* Ru4CuAl5 (P4/mmm): r2SCAN meta-GGA a 3.013 Å, c-axis lattice parameter 14.56 Å, theoretical density 7.572 g/cm^3, ⟨dNN⟩ 2.554 Å, minimum nearest-neighbour distance 2.501 Å
* SbP (R3m), sheet, 3 layers: PBEsol+D3(BJ) (remark: doubtful) WF 3.8 eV
* CoPtPdCu (P4mm), substitutional Li impurity at the Cu site (LiCu), 1 in every 8 substituted: r²SCAN+rVV10 D(E) averaged from about 0.4 eV below to about 0.4 eV above EF 0.711 states/eV per atom, spin polarisation near the Fermi level -53.98 %, net μ_spin per cell 21.04 μB, max. atomic spin moment ms 2.249 μB
* Fe3PtNi2 (Pmma), (100) facet, 3.6 Å slab: r2SCAN meta-GGA WF 4.8 eV
* HfTe2 (P63mc), substitutional Ta impurity at the Hf site (TaHf), 1 in every 8 substituted: PET-OMat-S (machine-learned potential) (remark: doubtful: it includes the strain energy of another functional's geometry) substitutional energy 1.7 eV
* La2Ni2Au (Cmmm), (100) facet, 7.8 Å slab: r2SCAN meta-GGA WF 3.2 eV
* Zr2WVC4, (11-20)-oriented slab, around 8 Å in thickness: HSE06 hybrid DFT D(E) averaged from about 0.2 eV below to about 0.2 eV above EF 0.245 states/eV per atom
* La3Fe2Cu2Si4 (Immm), neutral missing Fe atom (VFe), cell size N_atoms = 33: r2SCAN meta-GGA mean radial displacement of the defect's first coordination shell (positive outward) 0.017 Å, greatest distance moved by any host atom 0.057 Å
* VNi2Zn (Cmmm): AM05 computed band gap 0.0 eV
* m-LaVO4, substitutional Y impurity at the La site (Y_La), 1 in every 4 substituted: B3PW91 computed largest Eg near the Fermi energy 5.320 eV, computed energy separation between the highest filled and lowest empty states 5.320 eV [expt.: undoped LaVO4 (monoclinic monazite, P21/c): band gap = 3.5 eV (powder)]
* K4PtP2 (R-3m): r2SCAN meta-GGA (remark: doubtful: a missing or small moment may come from starting with too little spin, or none) D(E) averaged from about 0.4 eV below to about 0.4 eV above EF 0.660 states/eV per atom
* RuCo2NiAl4 (P4/mmm): DFT-LDA mean atomic volume 12 A^3/atom
* Hf4InC2Sb, (11-20) film, about 8 Å thick (on the ordered crystal's own axes), with As for the outermost Sb: N12 WF 3.3 eV
* Ni2AuIn (I-4m2), (100) facet, 5.7 Å slab: DFT-LDA (remark: doubtful: it includes the strain energy of another functional's geometry) specific surface energy 2.0 J m⁻²
* CsBr3 (Pnma), (010) facet, 13.1 Å slab: r2SCAN meta-GGA computed direct band gap 2.498 eV
* Nb4Pt (Fmmm): DFT (PBEsol) computed band gap 0.0 eV
* Sb3AsSe6 (P21/m), substitutional Te impurity at the As site (TeAs), 1 in every 4 substituted: rVV10 computed energy separation between the highest filled and lowest empty states 0.000 eV
* layered perovskite Sr2VO4, substitutional In impurity at the vanadium site (In_V), 1 in every 5 substituted: DFT (PBEsol) D(E) averaged from about 0.4 eV below to about 0.4 eV above EF 0.251 states/eV per atom, spin polarisation near the Fermi level 67.01 %, net μ_spin per cell 2.771 μB, max. atomic spin moment ms 0.529 μB
* MgVRu2 (P4/mmm), neutral missing Ru atom (Va_Ru), cell size N_atoms = 32: r2SCAN meta-GGA mean radial displacement of the defect's first coordination shell (positive outward) -0.019 Å, greatest distance moved by any host atom 0.091 Å
* Y4ScAg5 (P4/mmm): DFT (PBEsol) mean atomic volume 22 A^3/atom
* PtPd3Cu3 (R-3): EAM (force field) (remark: without LO-TO splitting) top zone-centre optical mode 237 1/cm
* Mg3La3Cu3As2P4 (Cm): vdW-DF2 (remark: doubtful) electron effective mass m* 0.54 m_0
* EuIrPt (Imma): WC magnetic moment 2.2 μB per atom
* low-cristobalite AlPO4, substitutional Si impurity at the Al site (SiAl), 1 in every 4 substituted: DFT (PBEsol) substitutional energy 4.5 eV
* half-Heusler NbIrGe, neutral missing Nb atom (VNb), cell size N_atoms = 24: r2SCAN meta-GGA (remark: doubtful) net μ_spin per cell 0.333 μB, max. atomic spin moment ms 0.057 μB
* SnGe11 (R3), P substituting for Ge (site 2 of 7), 1 in 44: HSE06 hybrid DFT D(E) averaged from about 0.4 eV below to about 0.4 eV above EF 0.146 states/eV per atom
* chalcopyrite AgAlS2 (I-42d): HSE06 hybrid DFT single-crystal elastic constant C44 29.04 GPa, νH 0.348, vL (polycrystal) 5.012 km s⁻¹, polycrystalline transverse sound velocity 2.418 km s⁻¹, elastic Debye temperature θD 291.8 K
* ScInCrF6 (C2), (100) facet, 8.7 Å slab: DFT (PBEsol) max. atomic spin moment ms 3.104 μB
* A15 Mo3Ge, substitutional Zn impurity at the Ge site (ZnGe), 1 in every 8 substituted: optB88-vdW (remark: doubtful: it includes the strain energy of another functional's geometry) substitutional energy 0.3 eV
* Y2PdAs2 (P63mc), (11-20) facet, 8.5 Å slab: rMS-RPBEl E_vac − E_VBM 3.6 eV
* YbNi2 (Fd-3m), neutral Ni vacancy, 24-atom cell, Yb-rich: PET-OMat-S (machine-learned potential) E_f 1.4 eV
* Hf3PTe3 (P21/m), Se substituting for Te (4-fold site), 1 in 12: HSE06 hybrid DFT D(E) averaged from about 0.4 eV below to about 0.4 eV above EF 0.283 states/eV per atom